MgIn (P4/mmm), (110) surface, 13.9 Å film | PW91 | density of states within about 0.2 eV of the Fermi energy 0.486 states/eV per atom
(11-20) Li2 N2 Sn1 surface (P-3m1, no. 164), film thickness 6.5 Å | r2SCAN | CBM depth below vacuum 3.39 eV
Ba2 O6 Ti1 Zr1 (P4mm, no. 99), nitrogen substitutional on oxygen (NO) (next to 1 Ti and 1 Zr), dopant: N, 8.33% | PBE | calculated widest DOS gap near the Fermi level E_F 1.225 eV | calculated occupied-unoccupied gap 0.486 eV; vs experiment: undoped Ba2 O6 Ti1 Zr1 (alloy, Pm-3m): band gap 3.3 eV (diffuse reflectance)
Cd1 Mg5 Se7 Zn1 (Imm2, no. 44), neutral magnesium vacancy (VMg) (site 3 of 5), 28 atoms per supercell | r2SCAN | mean radial displacement of the defect's first coordination shell (positive outward) 0.072 Å | largest displacement magnitude among host-lattice atoms 0.396 Å
(0 1 0) La1 Lu1 O6 Y2 surface (Cm, no. 8), film thickness 5.5 Å | r2SCAN | ionisation energy 4.10 eV
Sr2TiSnO6 (Fm-3m) | GW (G₀W₀@PBE) | calculated band-gap energy 5.14 eV
graphite (C) (P63/mmc), sheet, 3 layers | LDA (remark: doubtful: differences from other cells or methods may come from unequal k-meshes, smearings or other settings) | cleavage energy E_cl 0.20 J/m²
Ge1 O8 Zr3 (I-42m, no. 121), indium substitutional on zirconium (InZr) (8-fold site), 1 of 6 replaced | PBEsol | lattice parameter a 5.027 Å | lattice constant c 10.48 Å | mean dopant-site bond length (CN = 8) 2.264 Å | relative change in mean atomic volume 1.426 %
TiNbC (P3m1), neutral N interstitial, 27-atom cell | r2SCAN | density of states within about 0.4 eV of the Fermi energy 0.567 states/eV per atom
ordered In0.5Ga0.5Te, mercury substitutional on gallium (HgGa) in a sheet, 1 of 9 replaced | HSE06 | ionisation energy 5.48 eV
(10-10) Mn1 Te2 Zn1 surface (P-3m1, no. 164), film thickness 3.6 Å | PBE | work function φ 4.62 eV
Li1 Na2 O6 Rh3 (C2/m, no. 12) | PBEsol | V/N 10.3 Å^3/atom
(1 1 0) CsCl-type TiCo surface, film thickness 8.4 Å | PBE | net magnetic moment μ 0.11 Bohr magnetons per atom
Br1 Hf1 N1, neutral hafnium vacancy (VHf) in a sheet, vs. pure elements, 24 atoms/cell | SevenNet-l3i5 (machine-learned potential) | defect formation energy 9.90 eV
calcite-type GaBO3, germanium substitutional on gallium (GeGa), 1 of 8 replaced | LDA | calculated widest DOS gap near the Fermi level E_F 2.576 eV | calculated occupied-unoccupied gap 0.039 eV
(11-20) Al2 As2 Ga1 P1 surface (P3m1, no. 156), film thickness 4.0 Å | PBEsol | γ_surf 0.67 J/m²
C1 Ge3 Si2 Sn2 (Pm, no. 6) | PET-OMat-S (machine-learned potential) | Voigt–Reuss–Hill shear modulus 42.11 GPa | VRH Young's modulus 105.2 GPa | Poisson's ratio from the Hill-averaged bulk and shear moduli 0.248 | empirically estimated Vickers hardness 6.358 GPa
Ag3 Co4 Cu1 (P-6m2, no. 187) | optB86b-vdW | density of states within about 0.4 eV of the Fermi energy 1.081 states/eV per atom | spin polarization ratio near the Fermi energy -70.71 % | largest single-site spin moment (m_max) 1.643 μB
ordered Ca0.75Sr0.25 (Pm-3m, no. 221) | r²SCAN+D4 | density of states within about 0.2 eV of the Fermi energy 1.226 states/eV per atom
(11-20) As2 Be1 Sn1 surface (R3m, no. 160), film thickness 8.0 Å | HSE06 | ionisation energy 5.26 eV
Cr2 Hf1 N8 Ti5 (I4/mmm, no. 139) | SCAN (remark: not the ground state) | net magnetic moment μ 0.06 Bohr magnetons per atom
Ga2 Sr1 (P6/mmm, no. 191), neutral gallium vacancy (VGa), gallium-rich, 24 atoms/cell | r2SCAN (remark: doubtful) | defect formation energy 1.74 eV
(0 1 0) orthorhombic ZnSiN2 surface, film thickness 6.3 Å | HSE06@PBE | calculated band-gap energy 3.67 eV
Hf1 Mg2 O6 Zr1 (R3, no. 146) | LDA | ΔH_f -3.56 eV per atom
B2 CuZn, lithium substitutional on zinc (LiZn), dopant: Li, 25% | MS2 | density of states within about 0.4 eV of the Fermi energy 0.264 states/eV per atom
TlBiF4 (P-421m) | SevenNet-0 (machine-learned potential) | bulk modulus 32 GPa
Fe2 Mn1 (P-3m1, no. 164) | MACE-MPA-0 (machine-learned potential) (remark: without LO-TO splitting) | highest optical phonon frequency at Γ 213 1/cm
Bi1 Sb1 Te3 (P21/m, no. 11), 2D form, 2 layers thick | rVV10 | calculated band-gap energy 0.49 eV
cubic Laves phase ZrV2, molybdenum substitutional on zirconium (Mo(Zr)), 1 of 8 replaced | SCAN (remark: doubtful: it includes the strain energy of another functional's geometry) | energy of substitution -0.17 eV
Cl1 K1, film, in (110) orientation,, ≈9 Å thick, K → Na substitution at the outermost K sites | r2SCAN | ionisation energy 6.62 eV
AgCu3O2 (R-3m) | PBEsol (remark: doubtful) | static dielectric constant 11.1
WMoGeSi3 (Amm2), (010) surface, 4.6 Å film | LDA (remark: doubtful: it includes the strain energy of another functional's geometry) | γ_surf 2.42 J/m²